First-principles data

When cubic Laves phase LuAl2 is calculated with PET-OMat-S (machine-learned potential), the isotropic shear modulus μ (Hill approximation) is 63.25 GPa, the Young's modulus (Voigt–Reuss–Hill average) is 151.0 GPa, the C11 is 173.0 GPa, the C12 is 36.75 GPa, the C44 is 60.19 GPa and the ν_VRH is 0.194.
We ran SevenNet-0 (machine-learned potential) on YAlGa6N8 (space group C2/m) and found that its atomic volume is 10.3 Å³ per atom.
When GaSb2 (space group Pa-3) is calculated with r²SCAN (remark: without LO-TO splitting), the highest Γ-point phonon frequency is 154 cm⁻¹.
When TiRh (space group P4/mmm) ((110)-plane biaxial strain: -2%) is calculated with PET-OMAD-S (machine-learned potential), the atomic volume is 14.2 Å³ per atom. Experimentally, unstrained TiRh (P4/mmm) has a volume of 14.60 Å³/atom (diffraction).